Computed values

Crystal; Space group; Case; Method; Theoretical smallest direct gap [eV]; expt.
RbLuTi2O6; Amm2; in the KLuTi2O6 lattice; HSE; 4.425; -
TiWO5; Pm; under 2.5 GPa; GGA-PBE; 1.508; -
1T-hafnium disulfide; -; (0001) in-plane biaxial strain of +1.5%; optB88-vdW; 1.852; -
In2GaAlS6; P-6m2; under 1 GPa; RPBE; 0.513; -
Ge3Si; P3m1; (0001) in-plane biaxial strain of -1.5%; PW91; 0.379; -
InGaAlP3; P3m1; +4.5% shear strain between [0001] and [11-20]; GW (G₀W₀@PBE); 1.584; -
21R-silicon carbide; -; (0001) in-plane biaxial strain of +2%; GFN1-xTB (tight binding); 2.936; unstrained SiC (cubic, F-43m): smallest direct gap = 6.0 eV (300 K)
ZnCl2; R-3m; at 0.5 GPa; GW (G₀W₀@PBEsol); 6.338; -
InScN2; P3m1; ε = +2% along [1-100], all other strain components zero; GGA-PBEsol; 1.313; -
InAl4Sb5; R3m; under 3 GPa; PBE0; 2.299; -
Sc2Br3I3; P-6; -; PBEsol0; 3.201; -
WMoS4; R3m; (0001) in-plane biaxial strain of -2.4%; LDA; 1.913; unstrained WMoS4 (alloy, P63/mmc): smallest direct gap = 1.92 eV (80 K, reflectance)
hafnium titanate; Pmmm; -0.75% axial strain in the [010] direction; PBE0; 4.205; -
Zn7S4Se3; R3m; R3m atomic arrangement with 43% mixed pairs; PBE0; 3.309; -
InAlAsSb; R3m; (0001) in-plane biaxial strain of -3.6%; PBE0; 1.218; -
La3NbO7; Cmcm; -; PBE0@PBE; 5.562; -
S; P3121; -; HSE06@PBE; 3.152; -
ScYO3; R-3; in the ScInO3 lattice; GGA-PBE; 4.779; -
BaPb2Sn3O9; P4/mmm; -; GGA-PBEsol; 0.913; -
MgCdSSe; Pmm2; -; HSEsol; 2.543; -
ilmenite-type zinc metagermanate; -; -; PBE+rVV10L; 2.174; -
Ga2Al2SbAs3; Amm2; -; HSE; 1.114; -
LaYAl2O6; P-3m1; -; vdW-DF-C09; 3.563; -
orthorhombic ZnSiN2; Pna21; +1% uniaxial strain along [100]; HSE06@PBE; 5.209; -